DFT results

With DFT-r2SCAN, we obtain for AlBN2 in R3m (+1% biaxial strain in the (0001) plane) (remark: without LO-TO splitting) a highest phonon wavenumber at q = 0 (without LO–TO splitting) of 1023 cm^-1.
With PET-OMAD-S+D3(BJ) (machine-learned potential), we obtain for orthorhombic silicon disulfide in Ibam (remark: without LO-TO splitting) a highest phonon wavenumber at q = 0 (without LO–TO splitting) of 615 cm^-1. In the lab, it shows a highest zone-centre phonon of 630 cm⁻¹ (bulk chain structure of edge-sharing tetrahedra, Raman).
Calculations on Nb5Cr in Cmmm (external pressure of 15 GPa) with DFT-r2SCAN (remark: without LO-TO splitting) yield a highest phonon wavenumber at q = 0 (without LO–TO splitting) of 271 cm^-1.
Calculations on LiBSe2 in I-42d with SOGGA11 (remark: without LO-TO splitting) yield a highest phonon wavenumber at q = 0 (without LO–TO splitting) of 615 cm^-1.
With SevenNet-0 (machine-learned potential), we obtain for Ba3CoN2O in P4/mmm (remark: without LO-TO splitting) a highest phonon wavenumber at q = 0 (without LO–TO splitting) of 792 cm^-1.
With DFT-PBEsol, we obtain for Ti3IrRhIn3 in P-6 (remark: without LO-TO splitting) a highest phonon wavenumber at q = 0 (without LO–TO splitting) of 261 cm^-1.
With DFT-PBEsol, we obtain for CuAgIn2S4 in I-4 (remark: without LO-TO splitting) a highest phonon wavenumber at q = 0 (without LO–TO splitting) of 315 cm^-1.
With DFT-HSE06, we obtain for high-pressure clinoenstatite (magnesium metasilicate) ((001)-plane biaxial strain: -0.75%) (remark: without LO-TO splitting) a highest phonon wavenumber at q = 0 (without LO–TO splitting) of 1083 cm^-1. In experiments on unstrained MgSiO3 (R-3), the highest zone-centre phonon is 802 cm⁻¹ (powder, 293 K, Raman spectroscopy).